Relaxed structures from a DFT study of Ir on Ce's site in CeO2 (Fm-3m)

They can include metastable forms and reference structures, such as a clean host or a free molecule. Learned potentials proposed many of the starting structures, and made any amorphous part.

A periodic cell (Ce38IrO78, charge +5), relaxed in r2SCAN with forces of up to 0.12 eV/Å left:
117
Lattice="-8.1565 5.4377 8.1565 -8.1565 -8.1565 5.4377 8.1565 5.4377 8.1565" pbc="T T T"
O -1.398 -1.384 1.184
Ce -2.744 0.012 2.76
O 1.367 1.394 3.866
O -1.343 -1.327 4.022
O -4.023 -4.009 4.064
O -4.064 -1.316 4.079
O -4.087 1.365 4.081
O -1.387 1.413 4.052
O -7.029 -7.017 5.394
Ce -5.271 -5.258 5.394
Ce -5.441 0.01 5.437
Ce 0 0.021 5.426
Ce -2.733 2.73 5.446
Ce 2.711 2.74 5.414
Ce -2.677 -2.665 5.455
O 1.334 1.372 6.692
O -9.163 -7.091 6.77
O -6.761 -4.205 6.804
O -4.027 -4.014 6.786
O -6.803 -1.374 6.796
O -4.079 -1.322 6.803
O -1.345 -1.334 6.792
O -6.804 1.442 6.799
O -4.101 1.401 6.812
O -1.374 1.374 6.769
O -4.189 4.099 6.787
O -1.412 4.112 6.797
O 1.355 4.096 6.795
O 4.085 4.058 6.767
Ce -2.739 0.023 8.143
Ce -0.021 2.752 8.12
Ce -8.201 -5.338 8.232
Ce -5.44 -2.682 8.167
Ce -8.164 0.02 8.161
Ce -5.444 2.735 8.158
O -4.083 -4.068 9.498
O -9.509 -4.041 9.518
O -6.814 -4.023 9.528
O -4.088 -1.362 9.522
O -9.51 -1.324 9.509
O -6.798 -1.273 9.514
O -9.537 1.391 9.539
O -4.093 1.375 9.507
O -1.373 1.388 9.495
O 1.321 1.372 9.459
O -6.797 1.513 9.533
O -4.173 4.081 9.525
O -1.407 4.103 9.505
O 1.347 4.093 9.502
O 4.083 4.063 9.518
O -7.107 4.45 9.5
O -1.382 -1.328 9.565
Ce -2.744 -2.713 10.849
Ce -0.018 0.072 10.79
Ce -8.152 -2.67 10.894
Ce -10.845 0.008 10.868
Ce -5.424 0.027 10.882
Ce -8.149 2.706 10.932
Ce -2.725 2.714 10.865
Ce 2.704 2.759 10.853
Ce -0.007 5.432 10.868
Ce -5.365 5.408 10.954
O -12.199 -1.315 12.227
O -9.49 -1.336 12.244
O -6.743 -1.349 12.242
O -3.975 -1.349 12.227
O -1.355 1.253 12.208
O -4.056 1.353 12.246
O 1.389 1.395 12.201
O -1.344 4.021 12.231
O -6.759 4.073 12.232
O -4.059 4.079 12.229
O 1.362 4.088 12.234
O -4.063 6.786 12.249
O -1.348 6.786 12.233
O 1.347 6.8 12.239
O -9.479 1.391 12.265
O -6.788 1.364 12.251
O -1.13 -1.641 12.382
Ce -10.892 -2.691 13.593
Ce -5.432 -2.721 13.587
Ce -8.144 0.01 13.618
Ce -2.712 0.002 13.59
Ce -5.426 2.703 13.618
Ce 0.018 2.708 13.579
Ce -2.701 5.41 13.593
Ce -0.002 8.128 13.567
O -4.064 1.337 14.941
O -4.076 4.063 14.95
O -1.341 4.055 14.948
O -4.124 6.764 14.943
O -1.39 6.799 14.946
O -6.766 -1.359 14.954
O -3.957 -1.362 14.957
O -12.391 -1.313 14.973
O -9.57 -1.344 14.953
O -1.362 1.283 14.953
O -9.491 1.379 15.006
O -6.786 1.367 14.998
O -6.812 4.081 14.971
O -1.369 9.508 15.121
O 1.075 9.749 15.111
Ce -10.871 0.006 16.327
Ce -5.432 -0.004 16.317
Ce -8.156 2.722 16.331
Ce -2.721 2.734 16.301
Ce -5.467 5.421 16.29
Ce -2.849 8.037 16.303
Ir -0.303 10.582 16.345
O -6.773 1.345 17.74
O -4.066 1.366 17.662
O -6.796 4.088 17.731
O -4.077 4.059 17.661
O -4.126 6.761 17.669
O -9.526 1.354 17.753
Ce -5.377 2.713 18.963
O -6.727 4.161 20.384

A periodic cell (Ce38IrO78, charge +4, atomic moments summing to 0.9 μB), relaxed in r2SCAN with forces of up to 0.12 eV/Å left:
117
Lattice="-8.1565 5.4377 8.1565 -8.1565 -8.1565 5.4377 8.1565 5.4377 8.1565" pbc="T T T"
O -1.402 -1.387 1.215
Ce -2.728 0.003 2.742
O 1.37 1.388 3.865
O -1.339 -1.33 4.031
O -4.028 -4.017 4.061
O -4.06 -1.325 4.076
O -4.082 1.365 4.075
O -1.381 1.408 4.059
O -7.014 -6.991 5.364
Ce -5.281 -5.268 5.388
Ce -5.437 0.011 5.429
Ce 0.004 0.017 5.427
Ce -2.731 2.726 5.445
Ce 2.718 2.739 5.413
Ce -2.676 -2.67 5.452
O 1.342 1.372 6.693
O -9.166 -7.072 6.78
O -6.758 -4.202 6.81
O -4.025 -4.019 6.781
O -6.797 -1.383 6.795
O -4.071 -1.322 6.797
O -1.342 -1.336 6.791
O -6.799 1.42 6.798
O -4.099 1.398 6.808
O -1.367 1.373 6.773
O -4.173 4.095 6.788
O -1.404 4.107 6.801
O 1.36 4.093 6.796
O 4.086 4.063 6.77
Ce -2.736 0.025 8.145
Ce -5.459 2.745 8.147
Ce -0.017 2.747 8.127
Ce -8.2 -5.349 8.225
Ce -5.427 -2.683 8.165
Ce -8.164 0.012 8.157
O -4.083 -4.07 9.498
O -9.508 -4.05 9.516
O -6.81 -4.024 9.528
O -4.082 -1.356 9.521
O -9.509 -1.335 9.509
O -6.793 -1.28 9.512
O -9.528 1.37 9.539
O -4.094 1.377 9.506
O -1.373 1.388 9.499
O 1.328 1.371 9.464
O -6.798 1.504 9.526
O -4.17 4.08 9.523
O -1.408 4.101 9.507
O 1.341 4.094 9.502
O 4.067 4.067 9.517
O -7.088 4.433 9.507
O -1.376 -1.328 9.558
Ce -0.02 0.063 10.807
Ce -8.152 -2.674 10.894
Ce -2.728 -2.707 10.868
Ce -10.843 0.003 10.867
Ce -5.422 0.025 10.882
Ce -8.157 2.715 10.914
Ce -2.723 2.712 10.868
Ce 2.703 2.759 10.852
Ce -5.371 5.4 10.948
Ce -0.006 5.436 10.87
O -6.752 -1.35 12.24
O -12.189 -1.322 12.235
O -9.488 -1.339 12.245
O -3.998 -1.347 12.226
O -1.355 1.269 12.213
O -6.786 1.362 12.247
O -4.054 1.352 12.242
O 1.384 1.41 12.213
O -1.346 4.032 12.233
O -6.759 4.069 12.236
O -4.058 4.077 12.23
O 1.363 4.096 12.232
O -1.35 6.788 12.233
O 1.351 6.805 12.236
O -9.482 1.388 12.262
O -4.063 6.783 12.251
O -1.187 -1.603 12.372
Ce -10.89 -2.693 13.594
Ce -5.432 -2.715 13.586
Ce -8.142 0.011 13.613
Ce -2.698 -0.017 13.582
Ce -5.425 2.698 13.618
Ce 0.017 2.715 13.58
Ce -2.699 5.419 13.601
Ce 0.003 8.138 13.584
O -4.061 1.339 14.941
O -1.344 4.055 14.948
O -4.113 6.777 14.946
O -1.381 6.798 14.949
O -6.766 -1.357 14.953
O -3.954 -1.364 14.954
O -12.388 -1.314 14.977
O -9.569 -1.342 14.954
O -1.357 1.284 14.951
O -9.489 1.38 15.004
O -6.786 1.368 14.992
O -6.806 4.083 14.969
O -4.074 4.066 14.951
O -1.351 9.522 15.11
O 1.109 9.702 15.1
Ce -10.87 0.009 16.332
Ce -5.429 -0.004 16.313
Ce -8.151 2.724 16.332
Ce -2.721 2.729 16.303
Ce -5.455 5.429 16.294
Ce -2.817 8.064 16.31
Ir -0.269 10.607 16.351
O -6.771 1.347 17.733
O -4.066 1.362 17.663
O -6.793 4.09 17.717
O -4.074 4.061 17.663
O -4.112 6.771 17.67
O -9.521 1.356 17.75
Ce -5.385 2.709 18.976
O -6.712 4.176 20.325

A periodic cell (Ce38IrO78, charge +7, atomic moments summing to 1.8 μB), relaxed in r2SCAN:
117
Lattice="-8.1565 5.4377 8.1565 -8.1565 -8.1565 5.4377 8.1565 5.4377 8.1565" pbc="T T T"
O -1.51 -1.318 1.312
Ce -2.814 0.006 2.814
O -1.361 1.377 3.908
O 1.398 1.398 4.021
O -4.066 -4.063 4.087
O -1.362 -1.371 4.069
O -4.087 -1.336 4.08
O -4.093 1.363 4.091
Ce -5.332 -5.329 5.43
Ce -5.45 -0.02 5.436
Ce 0.004 0.009 5.397
Ce -2.698 2.741 5.411
Ce 2.697 2.725 5.44
Ce -2.716 -2.699 5.477
O -1.352 1.362 6.69
O 1.348 1.357 6.738
O -6.802 -4.158 6.767
O -4.078 -4.058 6.77
O -6.827 -1.356 6.791
O -4.092 -1.356 6.777
O -1.345 -1.354 6.78
O -6.782 1.434 6.788
O -4.063 1.351 6.791
O 4.218 4.048 6.759
O -4.076 4.052 6.766
O -1.35 4.093 6.786
O 1.423 4.089 6.778
O -6.697 4.424 7.298
Ce -5.499 -2.684 8.111
Ce -2.7 -0.004 8.095
Ce -5.314 2.614 8.132
Ce -0.002 2.748 8.09
Ce -8.142 -5.356 8.198
Ce -8.166 0.046 8.191
Ce -2.723 5.437 8.163
O -8.288 4.215 9.244
O -4.16 -4.082 9.441
O -1.351 1.393 9.445
O -9.505 -4.071 9.5
O -6.841 -4.03 9.492
O -4.154 -1.358 9.461
O -9.526 -1.339 9.519
O -6.834 -1.258 9.511
O -1.402 -1.343 9.472
O -4.05 1.336 9.501
O 1.344 1.378 9.453
O -4.254 4.057 9.548
O -1.439 4.081 9.505
O 1.34 4.084 9.489
O 4.08 4.061 9.525
O -9.543 1.353 9.569
O -6.781 1.534 9.567
Ce -2.936 -2.716 10.676
Ce 0 0.128 10.722
Ce -8.166 -2.679 10.885
Ce -10.884 -0.03 10.896
Ce -5.467 0.021 10.888
Ce -2.721 2.706 10.865
Ce 2.695 2.736 10.874
Ce 0.006 5.391 10.853
Ce -8.212 2.566 11.053
Ce -5.251 5.459 11.05
O -1.483 -1.538 12.062
O -6.763 4.057 12.085
O -6.814 -1.366 12.247
O -4.109 -1.328 12.202
O -1.389 1.241 12.18
O -4.104 1.388 12.237
O 1.371 1.393 12.179
O -1.345 4.001 12.237
O 1.355 4.077 12.233
O 1.351 6.793 12.225
O -12.327 -1.357 12.253
O -9.564 -1.37 12.257
O 1.13 -1.201 12.348
O -9.526 1.323 12.316
O -6.823 1.329 12.317
O -4.021 4.092 12.291
O -1.313 6.746 12.25
O -4.018 6.804 12.304
O -1.002 -2.801 12.372
Ce 0.028 8.043 13.49
Ce -5.424 -2.708 13.584
Ir -15.884 -2.387 13.634
Ce -2.802 0.082 13.586
Ce -5.446 2.719 13.629
Ce -0.006 2.71 13.563
Ce -2.679 5.421 13.634
Ce -8.146 -0.044 13.666
O -0.921 -1.372 14.522
O -14.709 -1.663 14.878
O -1.387 1.34 14.945
O -4.093 1.358 14.932
O -6.814 4.074 14.913
O -9.474 -1.374 14.97
O -6.714 -1.368 14.958
O -12.157 -1.329 15.006
O -3.932 -1.339 14.965
O -9.513 1.364 15.049
O -4.079 4.064 14.975
O -1.345 4.148 14.965
O -4.107 6.76 14.988
O -1.37 7.002 14.975
O -6.799 1.364 15.06
Ce -10.845 -0.009 16.318
Ce -5.427 0.009 16.326
Ce -8.17 2.724 16.337
Ce -2.711 2.741 16.315
Ce -5.466 5.41 16.286
Ce -2.878 8.023 16.356
O -4.078 1.38 17.658
O -6.804 4.083 17.708
O -4.085 4.058 17.695
O -4.114 6.764 17.682
O -9.557 1.316 17.826
O -6.79 1.345 17.845
Ce -5.37 2.731 18.994

A periodic cell (Ce38IrO78, charge +6, atomic moments summing to 2.8 μB), relaxed in r2SCAN:
117
Lattice="-8.1565 5.4377 8.1565 -8.1565 -8.1565 5.4377 8.1565 5.4377 8.1565" pbc="T T T"
O -1.511 -1.357 1.326
Ce -2.796 -0.007 2.801
O -1.359 1.364 3.924
O 1.397 1.393 4.034
O -4.071 -4.075 4.087
O -1.362 -1.38 4.075
O -4.085 -1.346 4.078
O -4.088 1.353 4.086
Ce -5.344 -5.352 5.436
Ce -5.448 -0.024 5.432
Ce 0.006 0 5.399
Ce -2.701 2.734 5.409
Ce 2.702 2.725 5.441
Ce -2.723 -2.711 5.474
O 1.348 1.35 6.747
O -1.354 1.355 6.699
O -6.799 -4.159 6.773
O -4.077 -4.063 6.779
O -6.826 -1.363 6.793
O -4.093 -1.36 6.778
O -1.347 -1.361 6.768
O -4.068 1.349 6.786
O -6.785 1.419 6.784
O -4.087 4.048 6.769
O 4.219 4.043 6.763
O -1.353 4.082 6.788
O 1.421 4.079 6.782
O -6.765 4.378 7.251
Ce -5.492 -2.694 8.119
Ce -2.704 -0.007 8.094
Ce -5.331 2.62 8.125
Ce -0.004 2.733 8.1
Ce -8.14 -5.382 8.182
Ce -8.168 0.036 8.187
Ce -2.725 5.432 8.165
O -8.265 4.243 9.325
O -1.398 -1.356 9.44
O -9.508 -4.085 9.5
O -4.147 -4.077 9.455
O -6.834 -4.038 9.496
O -9.528 -1.357 9.518
O -4.146 -1.355 9.466
O -6.833 -1.266 9.511
O -4.058 1.339 9.495
O -1.356 1.379 9.453
O 1.341 1.364 9.46
O 4.073 4.049 9.525
O -4.27 4.058 9.542
O -1.446 4.072 9.508
O 1.333 4.074 9.494
O -9.546 1.329 9.566
O -6.789 1.528 9.56
Ce -2.907 -2.701 10.696
Ce -0.009 0.094 10.737
Ce -8.169 -2.694 10.881
Ce -10.889 -0.042 10.895
Ce -5.468 0.015 10.888
Ce -2.727 2.699 10.868
Ce 2.692 2.722 10.878
Ce 0.005 5.39 10.858
Ce -8.221 2.566 11.046
Ce -5.273 5.465 11.033
O -1.5 -1.453 12.059
O -6.761 4.051 12.094
O -6.828 -1.376 12.246
O -4.137 -1.34 12.204
O -1.389 1.254 12.183
O -4.1 1.376 12.232
O 1.364 1.388 12.187
O -1.347 4.004 12.238
O 1.355 4.074 12.234
O 1.351 6.791 12.227
O -1.028 -2.782 12.324
O -12.321 -1.37 12.254
O -9.567 -1.382 12.256
O 1.164 -1.215 12.344
O -9.53 1.312 12.312
O -6.822 1.322 12.31
O -4.025 4.091 12.283
O -1.314 6.744 12.253
O -4.025 6.804 12.298
Ce 0.031 8.056 13.499
Ce -5.426 -2.716 13.584
Ir -15.916 -2.398 13.621
Ce -2.776 0.045 13.581
Ce -5.439 2.709 13.622
Ce -0.007 2.704 13.566
Ce -2.685 5.418 13.627
Ce -8.146 -0.051 13.66
O -0.936 -1.368 14.571
O -14.723 -1.646 14.88
O -4.088 1.344 14.931
O -1.382 1.342 14.945
O -6.811 4.066 14.914
O -9.466 -1.382 14.97
O -6.712 -1.377 14.957
O -3.932 -1.355 14.963
O -12.145 -1.334 15.005
O -9.511 1.356 15.04
O -6.795 1.354 15.048
O -4.078 4.055 14.972
O -1.349 4.149 14.965
O -4.106 6.753 14.987
O -1.37 7.005 14.974
Ce -10.845 -0.01 16.322
Ce -5.421 0.001 16.322
Ce -8.17 2.718 16.328
Ce -2.715 2.726 16.315
Ce -5.467 5.403 16.289
Ce -2.872 8.023 16.358
O -4.081 1.371 17.661
O -4.091 4.049 17.698
O -6.804 4.072 17.704
O -4.115 6.756 17.682
O -9.551 1.307 17.814
O -6.788 1.338 17.828
Ce -5.391 2.725 19.009

A periodic cell (Ce19IrO40, charge +1), relaxed in r2SCAN:
60
Lattice="-2.7188 5.4377 8.1565 8.1565 5.4377 2.7188 -8.1565 5.4377 -2.7188" pbc="T T T"
O -4.16 4.053 -1.352
O -6.736 6.719 -1.444
Ce -2.719 2.707 -0.042
Ce -5.41 5.447 0.007
Ce -2.695 8.16 0.054
O 1.106 9.657 1.219
O -6.784 6.766 1.327
O -4.063 6.804 1.341
O 1.35 6.856 1.349
O -4.141 9.54 1.34
O -1.334 3.902 1.368
O -4.063 4.094 1.401
O 1.413 4.07 1.368
O -1.341 6.633 1.379
O 4.02 6.771 1.365
O -1.546 9.255 1.589
Ce 0.036 2.663 2.681
Ce -2.709 5.397 2.738
Ce 2.734 5.439 2.721
Ce -5.431 8.149 2.703
Ce -2.702 10.821 2.705
Ce -0.048 8.107 2.759
O 7.051 6.475 3.8
O -4.051 6.764 4.006
O 1.387 9.472 4.003
O -1.367 12.244 3.97
O 1.333 4.039 4.064
O -1.346 4.059 4.105
O 1.411 6.754 4.091
O 4.19 6.818 4.09
O -6.772 9.517 4.067
O -4.069 9.502 4.073
O -4.11 12.219 4.092
O -1.333 6.799 4.155
O -1.34 9.533 4.158
O -9.472 9.575 4.157
Ce 0.024 5.392 5.426
Ce 2.737 8.148 5.438
Ce -2.775 8.183 5.43
Ce 0.017 10.844 5.422
Ir -10.662 10.868 5.434
Ce -5.443 10.911 5.434
Ce -2.688 13.604 5.446
O -4.267 7.04 6.598
O -1.335 12.224 6.748
O 1.276 6.81 6.796
O -1.349 9.449 6.824
O 1.374 9.526 6.754
O -4.094 9.661 6.812
O -6.765 12.227 6.805
O 1.373 12.241 6.797
O -4.049 12.386 6.804
O -1.606 6.642 6.94
O 4.088 9.486 6.907
Ce 0.01 13.575 8.13
Ce 0.043 8.176 8.175
Ce -2.699 10.868 8.16
Ce 2.741 10.928 8.167
O 1.471 9.496 9.487
O 4.331 9.822 9.806

A periodic cell (Ce38IrO78, charge +3, atomic moments summing to 1.8 μB), relaxed in r2SCAN:
117
Lattice="-8.1565 5.4377 8.1565 -8.1565 -8.1565 5.4377 8.1565 5.4377 8.1565" pbc="T T T"
O -1.351 -1.357 1.227
Ce -2.725 -0.051 2.724
O -1.356 1.365 3.934
O -1.367 -1.369 4.033
O -4.063 1.337 4.048
O -4.073 -4.075 4.104
O -4.068 -1.365 4.064
O 1.363 1.372 4.203
Ce -2.713 -2.723 5.444
Ce -5.429 -0.015 5.419
Ce 0.009 0.007 5.426
Ce -2.697 2.712 5.393
Ce -5.393 -5.394 5.53
Ce 2.738 2.736 5.468
O -9.044 -7.06 6.518
O -1.351 1.362 6.725
O -4.064 -4.068 6.821
O -6.802 -3.945 6.784
O -1.345 -1.36 6.775
O -6.81 -1.298 6.791
O -4.074 -1.349 6.782
O -6.775 1.378 6.765
O -4.073 1.376 6.772
O 1.361 1.358 6.842
O -4.108 4.067 6.759
O -1.359 4.084 6.786
O 1.397 4.091 6.798
O 4.166 4.077 6.799
O -6.484 -6.484 7.104
Ce -8.166 0.022 8.146
Ce -2.719 0.02 8.12
Ce -5.422 2.72 8.095
Ce 0.003 2.721 8.141
Ce -8.059 -5.383 8.193
Ce -5.439 -2.669 8.15
O -7.057 4.547 9.242
O -9.489 -4.06 9.512
O -6.775 -4.035 9.521
O -4.068 -4.04 9.52
O -9.524 -1.349 9.506
O -6.811 -1.269 9.506
O -4.091 -1.324 9.501
O -1.378 -1.345 9.489
O 1.329 1.343 9.528
O -9.551 1.357 9.539
O -4.095 1.378 9.477
O -1.37 1.362 9.489
O -6.817 1.544 9.499
O 4.068 4.042 9.529
O -4.211 4.082 9.506
O -1.413 4.08 9.502
O 1.347 4.07 9.503
Ce -2.769 -2.672 10.816
Ce -2.748 2.738 10.848
Ce -8.164 -2.691 10.877
Ce -10.9 -0.022 10.887
Ce -5.457 0.043 10.861
Ce -0.052 0.017 10.85
Ce -8.203 2.71 10.892
Ce 2.696 2.684 10.886
Ce 0.009 5.412 10.852
Ce -5.394 5.538 10.916
O -6.796 4.083 12.127
O -1.357 -1.48 12.226
O -12.367 -1.363 12.225
O -9.568 -1.358 12.233
O -6.811 -1.354 12.226
O -4.094 -1.324 12.201
O 1.348 1.218 12.229
O -1.388 1.319 12.197
O -9.51 1.365 12.244
O -6.81 1.369 12.222
O -4.085 1.38 12.211
O 1.361 4.011 12.229
O -4.067 4.113 12.238
O -1.359 4.053 12.226
O -1.337 6.773 12.223
O 1.372 6.766 12.206
O -4.059 6.833 12.254
Ce -2.727 0.018 13.533
Ce 0.049 8.101 13.533
Ce -10.879 -2.718 13.587
Ce -5.418 -2.722 13.581
Ce -8.14 -0.003 13.598
Ce -5.438 2.729 13.581
Ce -0.003 2.712 13.585
Ce -2.712 5.428 13.597
O -9.43 -1.363 14.944
O -6.693 -1.369 14.932
O -3.89 -1.375 14.926
O -1.364 1.241 14.938
O -4.073 1.35 14.91
O -6.789 1.363 14.949
O -1.356 4.066 14.949
O -1.361 6.861 14.948
O 1.236 9.527 14.946
O -12.092 -1.364 14.951
O -9.497 1.365 14.992
O -6.8 4.075 14.963
O -4.08 4.071 14.951
O -4.085 6.782 14.979
O -1.209 9.662 15.094
Ir -0.118 10.754 16.179
Ce -10.836 0.008 16.326
Ce -5.398 -0.01 16.282
Ce -8.151 2.71 16.315
Ce -2.712 2.712 16.299
Ce -5.45 5.425 16.322
Ce -2.766 8.101 16.351
O -4.06 1.346 17.65
O -6.758 1.325 17.654
O -4.088 4.041 17.666
O -4.106 6.766 17.689
O -9.501 1.352 17.75
O -6.81 4.058 17.815
Ce -5.42 2.67 19.01
O -7.059 3.815 20.838

A periodic cell (Ce19IrO40, charge +3, atomic moments summing to 1.8 μB), relaxed in r2SCAN with forces of up to 0.15 eV/Å left:
60
Lattice="-2.7188 5.4377 8.1565 8.1565 5.4377 2.7188 -8.1565 5.4377 -2.7188" pbc="T T T"
O -7.078 6.517 -1.627
O -4.218 6.791 -1.351
O -4.081 4.06 -1.334
Ce -5.434 5.382 0.018
Ce -0.011 5.438 -0.003
Ce -2.77 8.114 -0.05
Ce -2.723 2.738 0.067
O -1.105 9.797 1.096
O -6.812 6.82 1.238
O 1.339 3.951 1.335
O -1.352 6.927 1.346
O 1.361 9.485 1.339
O -4.077 4.074 1.372
O -1.373 4.161 1.421
O 1.412 6.722 1.361
O -4.088 6.775 1.405
O -3.968 9.493 1.35
Ce 2.745 5.398 2.716
Ce 0.057 8.145 2.708
Ce -5.447 8.157 2.714
Ce -2.749 10.936 2.728
Ce -0.06 2.762 2.758
Ce -2.732 5.477 2.755
O -1.383 9.523 3.947
O 1.397 4.103 4.077
O -1.342 6.82 4.065
O 1.361 6.803 4.061
O 4.065 6.792 4.08
O 6.787 6.844 4.1
O -6.925 9.494 4.079
O -4.135 9.54 4.072
O 1.356 9.522 4.071
O -4.1 12.242 4.086
O -1.4 12.255 4.091
O -1.359 4.084 4.205
O -4.085 6.82 4.198
O -9.789 9.788 4.336
Ce 0.01 5.497 5.42
Ce -2.683 8.201 5.392
Ce 2.706 8.156 5.434
Ce -5.483 10.838 5.432
Ce -0.009 10.912 5.398
Ce -2.798 13.579 5.442
O -1.368 9.589 6.729
O 1.352 12.211 6.746
O -1.389 6.822 6.783
O 1.347 6.791 6.787
O -4.077 9.39 6.81
O 1.335 9.509 6.78
O 4.058 9.52 6.799
O -4.153 12.161 6.791
O -1.391 12.358 6.805
O -3.826 6.521 7.066
Ce -0.021 8.167 8.085
Ce 2.693 10.817 8.134
Ce 0.032 13.551 8.2
Ir -2.725 16.303 8.15
O 1.342 9.491 9.482
O 4.062 9.485 9.528
O 1.479 12.229 9.5

A periodic cell (Ce38IrO78, atomic moments summing to 0.9 μB), relaxed in r2SCAN:
117
Lattice="-8.1565 5.4377 8.1565 -8.1565 -8.1565 5.4377 8.1565 5.4377 8.1565" pbc="T T T"
O -1.282 -1.279 1.133
Ce -2.678 -0.004 2.681
O -1.354 -1.351 3.999
O -1.382 1.373 4.037
O -4.063 -4.06 4.085
O -4.063 -1.348 4.075
O -4.079 1.363 4.07
O 1.33 1.351 4.185
Ce -2.72 -2.716 5.425
Ce -5.431 0.015 5.434
Ce 0 0.006 5.446
Ce -2.733 2.718 5.429
Ce -5.437 -5.429 5.489
Ce 2.705 2.723 5.455
O -9.237 -6.907 6.69
O -4.078 -4.068 6.812
O -6.815 -3.968 6.79
O -1.36 -1.357 6.782
O -6.803 -1.297 6.8
O -4.077 -1.348 6.794
O -6.788 1.417 6.791
O -4.083 1.381 6.801
O -1.362 1.36 6.783
O 1.351 1.358 6.846
O -4.173 4.087 6.801
O -1.41 4.082 6.808
O 1.314 4.083 6.807
O 4.001 4.089 6.814
O -6.555 -6.547 7.049
Ce -8.117 -5.427 8.167
Ce -5.437 -2.689 8.162
Ce -8.165 0.013 8.154
Ce -2.73 0.013 8.16
Ce -0.011 2.711 8.173
Ce -5.484 2.77 8.153
Ce -2.724 5.441 8.161
Ce 2.722 5.436 8.157
O -6.91 4.364 9.412
O -9.517 -4.058 9.538
O -6.788 -4.051 9.525
O -4.072 -4.079 9.524
O -9.526 -1.336 9.518
O -6.808 -1.307 9.521
O -4.092 -1.346 9.511
O -1.369 -1.35 9.538
O 1.342 1.348 9.539
O -9.528 1.402 9.524
O -4.093 1.365 9.516
O -1.373 1.358 9.525
O -6.802 1.473 9.52
O -4.131 4.065 9.528
O -1.381 4.081 9.524
O 1.364 4.075 9.52
O 4.111 4.069 9.528
Ce -8.162 2.764 10.841
Ce -2.726 -2.755 10.871
Ce -8.17 -2.707 10.882
Ce -10.886 0.009 10.876
Ce -5.43 0.017 10.884
Ce -0.008 -0.038 10.921
Ce -2.736 2.709 10.873
Ce 2.721 2.711 10.883
Ce 0.009 5.431 10.875
Ce -5.437 5.486 10.887
O -9.534 -1.351 12.238
O -6.79 -1.359 12.235
O -12.289 -1.346 12.225
O -4.048 -1.345 12.231
O -1.362 1.268 12.238
O 1.366 1.307 12.232
O -9.504 1.377 12.221
O -6.789 1.362 12.232
O -4.069 1.357 12.24
O -1.355 4.038 12.236
O -6.792 4.068 12.208
O -4.069 4.072 12.248
O 1.365 4.055 12.241
O -4.089 6.806 12.234
O -1.374 6.775 12.23
O 1.355 6.782 12.221
O -1.284 -1.591 12.315
Ce -8.149 0.012 13.586
Ce -2.676 -0.044 13.597
Ce -5.432 2.711 13.597
Ce 0.001 2.715 13.602
Ce -2.727 5.415 13.596
Ce -0.037 8.151 13.591
O -1.527 9.349 14.789
O -12.133 -1.375 14.937
O -6.737 -1.359 14.949
O -9.514 1.366 14.924
O -4.086 6.789 14.949
O -9.457 -1.36 14.95
O -3.969 -1.364 14.956
O -4.084 1.344 14.955
O -1.379 1.297 14.968
O -6.803 1.363 14.971
O -1.36 4.031 14.959
O -6.803 4.078 14.979
O -4.085 4.07 14.963
O -1.356 6.718 14.96
O 1.125 9.602 15.036
Ce -10.865 0 16.304
Ce -5.425 0.005 16.325
Ce -8.163 2.715 16.316
Ce -2.731 2.709 16.323
Ce -5.443 5.439 16.336
Ce -2.724 8.152 16.277
Ir -0.027 10.854 16.292
O -9.5 1.363 17.601
O -6.784 1.352 17.707
O -4.083 1.359 17.688
O -4.096 4.07 17.68
O -4.098 6.784 17.677
O -6.808 4.075 17.775
Ce -5.482 2.72 19.079
O -6.912 3.972 20.674
